DFT results

According to PBE, α-Bi (2 GPa) has a calculated band gap of 0.00 eV. Experiment gives Bi (R-3m) at ambient pressure a smallest direct gap of 0.01 eV (0 K, L-point gap of a semimetal, indirect band overlap). At the PBEsol level, B3 ZnO shows a shear modulus (Hill average) of 39.56 GPa, a Young's modulus (Hill average) of 108.8 GPa, an energy relative to the wurtzite structure of 6.82 meV/atom, a Poisson's ratio (Hill average) of 0.375 and a longitudinal speed of sound in a polycrystal of 5.889 km/s. When ZnO (P63mc) is measured, the shear modulus is 44.2 GPa. When ZnO (hexagonal, P63mc) is measured, the Young's modulus is 122 GPa (polycrystal, 293 K). When ZnO (wurtzite, P63mc) is measured, the Poisson's ratio is 0.356 (Voigt average from measured single-crystal stiffnesses). When ZnO (zincite, P63mc) is measured, the longitudinal speed of sound is 6.4 km/s. According to HSE06@PBE, ordered Mg0.5Cd0.5S (P-4m2, No. 115) has a calculated smallest direct gap of 3.113 eV. According to PBE+D3(BJ), orthorhombic SiS2 (Ibam, No. 72) (+3.6% [100] uniaxial strain) has a volume of 23.8 Å³ per atom. As measured, unstrained SiS2 (Ibam) has a volume of 24.96 Å³/atom (diffraction).